{"formula": "tetragonal ZrHfGe2O8", "sg": "#82", "xc": "MACE-MPA-0 (machine-learned potential)", "atomic volume [Å^3/atom]": 10.7}
{"formula": "Ta2Hf6TeSSe14", "case": "neutral Hf vacancy (site 3 of 4) in a sheet, 24-atom cell, from the pure elements", "xc": "DFT-PBEsol", "remark": "doubtful: it includes the strain energy of another functional's geometry", "ΔEf [eV]": 5.19}
{"formula": "PdNiSi2", "sg": "Pmn21", "case": "(100) surface, 8.5 Å film", "xc": "DFT (LDA)", "average DOS within approximately ±0.2 eV of the Fermi level [states/eV per atom]": 0.399}
{"formula": "monoclinic Al3YP4", "sg": "#8", "xc": "DFT-PBEsol", "atomic volume [Å^3/atom]": 22.7}
{"formula": "cubic ordered Sc0.25Ga0.75N", "sg": "#221", "xc": "DFT-PBEsol", "remark": "doubtful: it includes the strain energy of another functional's geometry", "energy of mixing ΔE_mix (reference states: ScN and GaN, both in space group Fm-3m) [meV per atom]": 81.28}
{"formula": "trigonal AlScYN3", "sg": "#156", "case": "(11-20) surface plane, 4.8 Å film", "xc": "DFT-PBEsol", "calculated E_gap [eV]": 0.62}
{"formula": "beta-GaSe", "sg": "P63/mmc", "lab value": "band gap = 2.0 eV", "xc": "HSE06@PBE", "calculated E_gap [eV]": 1.59}
{"formula": "trigonal ordered Mg0.5Zn0.5O", "sg": "#156", "case": "N substitutional on O (next to 1 Mg and 3 Zn), 8.33% N", "lab value": "Mg0.5Zn0.5O (alloy, P63mc): band gap = 4.5 eV (film)", "xc": "HSE03", "calculated largest gap near EF [eV]": 1.203, "calculated E_LUMO − E_HOMO [eV]": 1.153, "net μ_spin per cell [μ_B]": 1, "largest atomic spin magnetic moment [μ_B]": 0.531}
{"formula": "B2 RuZr", "sg": "#221", "lab value": "a = 3.25 Å (CsCl type)", "xc": "DFT-PBE", "a-axis lattice constant [Å]": 3.270, "density [g cm⁻³]": 9.132, "mean NN distance [Å]": 2.832, "avg. distance from Zr to its 8 NNs [Å]": 2.832}
{"formula": "tetragonal Zn2MnCa", "sg": "#129", "case": "(100) surface plane, 6.1 Å film", "xc": "DFT-PBEsol", "mean NN distance [Å]": 2.612, "separation of the film's two opposite outermost atomic planes [Å]": 4.793, "min. internuclear distance [Å]": 2.404}
{"formula": "monoclinic Re2RbCsN4F4", "sg": "#5", "xc": "PET-MAD-S 1.6 (machine-learned potential)", "formation energy [eV/atom]": -1.26}
{"formula": "tetragonal Ga2InPAs2", "sg": "#119", "xc": "HSE06@PBE", "calculated direct band gap [eV]": 1.148}
{"formula": "HfZr3O8", "sg": "I-42m", "case": "neutral Zr vacancy (8-fold site), 24-atom cell, from the pure elements", "xc": "SevenNet-l3i5 (machine-learned potential)", "ΔEf [eV]": 15.58}
{"formula": "triclinic ordered BaSe1.5S0.5", "sg": "#1", "xc": "DFT-PBE", "directionally averaged hole effective mass (harmonic mean) [m₀]": 1.210, "modulus of rigidity (Hill average) [GPa]": 12.53, "Young's modulus (Voigt–Reuss–Hill average) [GPa]": 33.19, "highest Γ-point phonon frequency of the simulation cell [cm^-1]": 336.0, "energy of mixing ΔE_mix (reference states: BaS2 and BaSe2, both in space group C2/c) [meV per atom]": 10.86, "Poisson's ratio from the Hill-averaged bulk and shear moduli": 0.324}
{"formula": "CrPdO2 delafossite", "case": "neutral Pd vacancy, 28-atom cell, from the pure elements", "xc": "DFT-PBE", "remark": "not the ground state", "ΔEf [eV]": 0.83}
{"formula": "ZnWO4", "sg": "P2/c", "case": "(001) surface, 5.0 Å film", "xc": "DFT-PBEsol", "CBM depth below vacuum [eV]": 4.34}
{"formula": "hexagonal NbSiC2", "sg": "#186", "xc": "DFT-PBE", "average DOS within approximately ±0.2 eV of the Fermi level [states/eV per atom]": 0.424}
{"formula": "hexagonal LiNa2Sb", "sg": "#186", "xc": "MACE-MPA-0+D3(BJ) (machine-learned potential)", "modulus of rigidity (Hill average) [GPa]": 13.14, "Young's modulus (Voigt–Reuss–Hill average) [GPa]": 27.19, "highest Γ-point phonon frequency of the simulation cell [cm^-1]": 340.7, "energy of mixing ΔE_mix (reference states: Na3Sb and Li3Sb, both in space group P63/mmc) [meV per atom]": 61.77, "Poisson's ratio from the Hill-averaged bulk and shear moduli": 0.035}
{"formula": "orthorhombic TaTiO4", "sg": "#65", "case": "(010) surface plane, 13.5 Å film", "xc": "DFT-PBEsol", "average DOS within approximately ±0.2 eV of the Fermi level [states/eV per atom]": 0.429, "DOS spin polarization near EF [%]": 59.80, "largest atomic spin magnetic moment [μ_B]": 0.544}
{"formula": "monoclinic Bi3SbSeTe5", "sg": "#8", "case": "(010) surface plane, 8.6 Å film", "xc": "DFT (LDA)", "mean NN distance [Å]": 2.817, "separation of the film's two opposite outermost atomic planes [Å]": 6.744, "min. internuclear distance [Å]": 2.664}
{"formula": "trigonal Pt2HfSe3Te3", "sg": "#156", "xc": "r²SCAN+rVV10", "remark": "doubtful: the average over energy may be far from the value at the Fermi level itself, and can even change the other way", "average DOS within approximately ±0.4 eV of the Fermi level [states/eV per atom]": 0.224}
{"formula": "orthorhombic Sn3HfO8", "sg": "#21", "case": "N substitutional on O (site 3 of 3), 4.17% N", "xc": "r²SCAN+rVV10", "net μ_spin per cell [μ_B]": 1, "largest atomic spin magnetic moment [μ_B]": 0.624}
{"formula": "rhombohedral silver indium telluride", "sg": "#166", "case": "neutral Te on the In site, 28-atom cell", "xc": "optB88-vdW", "average DOS within approximately ±0.4 eV of the Fermi level [states/eV per atom]": 0.443}
{"formula": "C49 HfSi2", "sg": "Cmcm", "case": "(110) surface, 10.7 Å film", "xc": "DFT-r2SCAN", "remark": "doubtful: it includes the strain energy of another functional's geometry", "surface energy [J m⁻²]": 1.94}